First-principles data

barium triselenide (P-421m) was studied in HSE06, where its calculated minimum direct energy gap equals 1.99 eV. Measurements on it find a smallest direct gap of 1.7 eV (powder, optical absorption edge).
Ga3BN4 (Cc) was studied in HSE06, where its calculated energy gap equals 3.58 eV.
The (001) facet of SrRuSn4 (I4/mcm) was studied in r2SCAN, where its workfunction equals 1.57 eV.
Within HSE06, SrAlSiN3 (Cc) is found to have a calculated minimum direct energy gap of 4.74 eV.
Within r2SCAN, the neutral O vacancy in Al5O6(AsO4) (Pmn21) (under oxygen-rich conditions) is found to have a formation energy of 2.48 eV.
Within r2SCAN, the H interstitial in RuSi64 (P-43m) is found to have a H–host binding energy for a single guest atom of -0.67 eV, an excess volume of the cell with one added H atom over the pristine cell of 3.3 Å3 and a change in total magnetic moment of the cell on adding one H atom of 1 μB.
Pr2Pd2O7 (Fd-3m) was studied in r2SCAN (remark: 4f moments left out), where its total magnetic moment per atom equals 0.00 μB per atom.
K2ZnO2 (Ibam) (ion: O, by: vacancy, directions: 1) was studied in a learned potential (on structures that it relaxed and DFT didn't), where its MLIP migration energy for vacancy-mediated O diffusion along the most favorable pathway equals 0.47 eV.